{"formula": "WTiC2", "sg": "#166", "xc": "r²SCAN+SOC", "electronic DOS in a window of about ±0.2 eV centered on the Fermi energy [states/eV per atom]": 0.297, "mean carrier speed at the Fermi energy [10⁵ m/s]": 6.167}
{"formula": "CsNaSe", "sg": "#129", "xc": "PET-OMAD-S+D3(BJ) (machine-learned potential)", "average volume per atom [Å³/atom]": 30.5, "observed": "volume = 33.56 Å³/atom (diffraction)"}
{"formula": "Hf2ZrTaN4", "sg": "P3m1", "xc": "r2SCAN", "average volume per atom [Å³/atom]": 11.4}
{"formula": "Ba2MgInAu4Zn4", "sg": "#12", "xc": "r2SCAN", "heat of formation [eV/atom]": -0.51}
{"formula": "Gd3CsNa2S6", "sg": "#12", "xc": "SevenNet-0 (machine-learned potential)", "Hill shear modulus [GPa]": 19.71, "Young's modulus (Voigt–Reuss–Hill average) [GPa]": 50.77, "Poisson's ratio (Voigt–Reuss–Hill average)": 0.288, "polycrystalline P-wave velocity [km/s]": 3.880, "polycrystalline shear wave velocity [km/s]": 2.117, "Debye temperature ΘD from the average sound velocity [K]": 235.7}
{"formula": "CaLaZn2As2", "sg": "P-3m1", "xc": "optB88-vdW", "heat of formation [eV/atom]": -0.80}
{"formula": "Mg2YAs2", "sg": "#164", "xc": "r2SCAN", "average volume per atom [Å³/atom]": 22.2}
{"formula": "YAgF4", "sg": "#123", "case": "on the lattice of LaAgF4", "xc": "HSE06+BSE", "binding energy of the lowest zero-momentum exciton [eV]": 2.339}